Calculated properties

Within LDA, PbTe (lead telluride) (Fm3̄m) (same cell size and shape as BaTe) is found to have a bulk modulus of 14 GPa. As measured, unstrained PbTe (rock salt, Fm-3m) has a bulk modulus of 45.6 GPa (0 K, ultrasonic wave velocity in single crystal). rock-salt SrO (Fm-3m) was studied in PBEsol, where its bulk modulus equals 94 GPa. Experiment gives it a bulk modulus of 90.6 GPa (isothermal, powder XRD compression). Within PBEsol, sphalerite-type CdSe ((001) plane strained biaxially by -1.6%) is found to have a bulk modulus of 54 GPa. When unstrained CdSe (P63mc) is measured, the bulk modulus is 53.2 GPa (ultrasonics). AuCu3-type YSn3 (Pm-3m) was studied in PET-OMAD-S (machine-learned potential), where its bulk modulus equals 60 GPa. Within PBEsol, ScAu (Pm-3m) is found to have a bulk modulus of 117 GPa. YLuV₂O₈ (yttrium lutetium vanadium oxide) (I4̄m2) was studied in PET-OMAD-S (machine-learned potential), where its bulk modulus equals 124 GPa. intermetallic TaNb (P4/nmm) was studied in PET-OMAD-S (machine-learned potential), where its bulk modulus equals 161 GPa. Within PBEsol, Al2BAs3 (P3m1) is found to have a bulk modulus of 82 GPa.